Computed values

formula, symmetry, system, lab value, method, result
ordered Si2.5Ge0.5N4, "Cc, No. 9", "+6.75% shear, axes [001] and [010]", -, GFN1-xTB (tight binding), hole effective mass (harmonic mean over directions) 2.455 m₀; energy difference ΔE with respect to the unstrained lattice 13.48 meV atom⁻¹; τ 5.484 GPa
bridgmanite (magnesium metasilicate), -, -, volume = 8.13 Å³/atom (diffraction), rigid-ion Morse (force field), cell volume per atom 9 A^3/atom
Cu3TaAs2I2, Cmm2, +1.5% biaxial strain in the (010) plane, -, DFT (PBE), m_e* 1.27 m₀
YScN2, Fd-3m, -, -, PET-OMat-S (machine-learned potential), heat of formation -1.8 eV atom⁻¹
α-tungsten(VI) oxide, "P4/nmm, No. 129", -0.8% isotropic strain within the (001) plane, "unstrained WO3 (tetragonal, P4/nmm): a = 5.25, c = 3.915 Å (above 700 °C); unstrained WO3 (α): density = 7.29 g/cm³ (theoretical (X-ray) density)", DFT-LDA, cell parameter a 5.263 Å; length of lattice vector c 3.901 Å; mass density 7.125 g/cm3; average nearest-neighbour interatomic distance 1.820 Å; shortest W–neighbor distance in the first coordination shell 1.762 Å; maximum distance from W to its first-shell neighbors 2.140 Å
LAO, "Imma, No. 74", "+2.25% shear, axes [100] and [010]", "unstrained LaAlO3 (perovskite, R-3c): band gap = 5.6 eV", AM05, computed energy band gap 3.8 eV
RhCo3, "Cmmm, No. 65", -, -, DFT (PBE), cell parameter a 5.170 Å; lattice parameter b 14.19 Å; length of lattice vector c 2.592 Å; mass density 9.774 g/cm3; average nearest-neighbour interatomic distance 2.493 Å; shortest Rh–neighbor distance in the first coordination shell 2.571 Å
CoFePdNi5, P4/mmm, -, -, MACE-MPA-0 (machine-learned potential), heat of formation 0.0 eV atom⁻¹
NbWO4, "Cmmm, No. 65", -2.4% isotropic strain within the (100) plane, -, DFT-LDA, cell volume per atom 11 A^3/atom
FeCo2Ni, "P2/m, No. 10", -, -, DFT (PBEsol), computed energy band gap 0.0 eV
TaS2, -, sheet, -, DFT (PBE), heat of formation -1.1 eV atom⁻¹
CoNi3Si8, "Cmmm, No. 65", -, -, DFT (PBE), mean density of states in a window of roughly ±0.4 eV centred on E_F 0.214 states/eV per atom